Al3As2Sb [I-4m2], at 4 GPa / HSEsol / cell volume per atom: 23.3 Å^3/atom
V3GeS8 [Immm] / MACE-MPA-0 (machine-learned potential) / cell volume per atom: 18.0 Å^3/atom
beta-tin, +1% biaxial strain in the (110) plane / r2SCAN / cell volume per atom: 28.0 Å^3/atom [expt.: unstrained Sn (I41/amd): volume = 27.05 Å³/atom (diffraction)]
ScAgZnAl [F-43m], +1% biaxial strain in the (001) plane / r2SCAN / cell volume per atom: 17.0 Å^3/atom
LaAuSi [I-4m2] / PBEsol / cell volume per atom: 22.7 Å^3/atom
CsYHgSe3 [Cmcm] / r2SCAN50 / cell volume per atom: 31.5 Å^3/atom [expt.: volume = 30.65 Å³/atom (153 K, diffraction)]
In3BN4 [P-43m], at 6 GPa / GFN1-xTB (tight binding) / cell volume per atom: 13.3 Å^3/atom
In4Ga2As3PSb2 [P1] / PBEsol / cell volume per atom: 27.7 Å^3/atom
AuAlTe2 [I-42d] / HSE06 / cell volume per atom: 30.0 Å^3/atom
Heusler MnCu2Sb / HSE06 / cell volume per atom: 16.2 Å^3/atom
La3Hf2ScGa6 [Cmmm] / r2SCAN / cell volume per atom: 22.2 Å^3/atom
Ti4Ta4SiGe3 [Amm2], +2.4% biaxial strain in the (100) plane / r2SCAN-L / cell volume per atom: 17.7 Å^3/atom
CaCuTeF [P4/nmm] / vdW-DF3-opt2 / cell volume per atom: 18.6 Å^3/atom
Ca2STe [P4/mmm] / PBEsol / cell volume per atom: 27.0 Å^3/atom
SrCO3 (strontium carbonate) [Ama2] / LDA / cell volume per atom: 12.9 Å^3/atom [expt.: SrCO3 (Pnma): volume = 12.95 Å³/atom (diffraction)]
Sc3IrGa5 [P-62m] / LDA / cell volume per atom: 16.5 Å^3/atom
SrCa2Au3 [P4/mmm] / r2SCAN / cell volume per atom: 24.7 Å^3/atom
scheelite-type scandium vanadate [I4_1/a], +0.75% biaxial strain in the (001) plane / SevenNet-0+D3(BJ) (machine-learned potential) / cell volume per atom: 10.7 Å^3/atom [expt.: unstrained ScVO4 (I41/amd): volume = 11.72 Å³/atom (diffraction)]
CaCsSCl [R3m] / r2SCAN+rVV10 / cell volume per atom: 30.3 Å^3/atom
Sr3Zn3BiAs2H3 [R3], at 5 GPa / PBEsol+U / cell volume per atom: 17.5 Å^3/atom
Pb4CdSTe4 [R-3m], +3% uniaxial strain along [1-100] / r2SCAN0+SOC / cell volume per atom: 31.6 Å^3/atom
V2Ir3Si [P4/mmm] / r2SCAN / cell volume per atom: 13.4 Å^3/atom
Li2CuBiS4 [I-42m] / PET-MAD-S 1.6 (machine-learned potential) / cell volume per atom: 21.5 Å^3/atom
HfPdAgSn [F-43m] / PBEsol / cell volume per atom: 18.1 Å^3/atom
HfGaAl2 [I4/mmm] / LDA / cell volume per atom: 16.3 Å^3/atom
Ba4SrAu2O8 [I4/mmm] / r2SCAN+D4 / cell volume per atom: 16.9 Å^3/atom
Cu3Al [R-3m] / r2SCAN / cell volume per atom: 12.4 Å^3/atom
Ba2Sn3O8 [C2/m], -1.5% biaxial strain in the (001) plane / rigid-ion Morse (force field) / cell volume per atom: 16.1 Å^3/atom
CaSnO3 [R-3] / r2SCAN / cell volume per atom: 13.5 Å^3/atom [expt.: volume = 13.29 Å³/atom (diffraction)]
CaZnIn [I4/mmm] / PET-OMat-S (machine-learned potential) / cell volume per atom: 25.9 Å^3/atom
RbMgAsBr6 [P312] / HSE06 / cell volume per atom: 35.8 Å^3/atom
NbV3Au4 [I4/mmm] / r2SCAN / cell volume per atom: 16.4 Å^3/atom